Simulation summary

formula  space group  method  remark  E_form [eV/atom]  expt.
In4GaPSb4  Cm  PET-OMat-S+D3(BJ) (machine-learned potential)  -  -0.06  -
CsNa2H2F  Immm  r²SCAN+rVV10  -  -1.17  -
Ti4TaFe5  No. 123  DFT-r2SCAN  doubtful  -0.18  -
BaCo2N2  No. 140  DFT-r2SCAN  -  -0.38  -
AgOF  No. 12  r²SCAN-L  doubtful: it includes the strain energy of another functional's geometry  -0.67  -
PdNiIn2  No. 225  DFT-HSE06  doubtful: it includes the strain energy of another functional's geometry  -0.43  -
Ba2IrPdIn4  Amm2  DFT (LDA)  doubtful: it includes the strain energy of another functional's geometry  -0.51  -
Hf3VN  Cmcm  r²SCAN+rVV10  -  -0.73  -
Ag2AlGaSe4  No. 7  PET-OMAD-S (machine-learned potential)  -  -0.49  -
TaVW4  No. 123  DFT-r2SCAN  -  -0.10  -
In4AlAs2Sb3  No. 44  PET-MAD-S 1.6 (machine-learned potential)  -  -0.29  -
Co2Te2ClBr  Pmm2  r²SCAN+rVV10  -  -0.43  -
PuGa2  Fd-3m  PET-OMat-S (machine-learned potential)  -  -0.46  PuGa2 (P6/mmm): formation enthalpy = -189.9 kJ/mol (solution calorimetry)
CsRbHg2  No. 2  DFT (LDA)  doubtful: it includes the strain energy of another functional's geometry  -0.23  -
Al9Ni4Pt2  R3  DFT-PBEsol  -  -0.73  -
PdPt3Si8  No. 12  MACE-MPA-0 (machine-learned potential)  -  -0.42  -
Co3NiPt4Se16  No. 1  PET-OMat-S (machine-learned potential)  doubtful: it includes the strain energy of another functional's geometry  -0.33  -
AgCu2  No. 164  DFT-PBEsol  -  0.11  -
HgSnBi2  No. 225  r²SCAN+SOC  doubtful: it includes the strain energy of another functional's geometry  0.18  -
Rb2KCu3P2  No. 166  DFT-PBEsol  -  -0.27  -
Au4Al  P213  DFT-r2SCAN  -  -0.21  -
Eu2Ca4Sn3Pb5  No. 5  DFT-PBEsol  -  -0.49  -
Mo5S3Se7  No. 8  r²SCAN+D3(BJ)  -  -0.84  -
PtCu  No. 141  WC  doubtful: it includes the strain energy of another functional's geometry  -0.08  -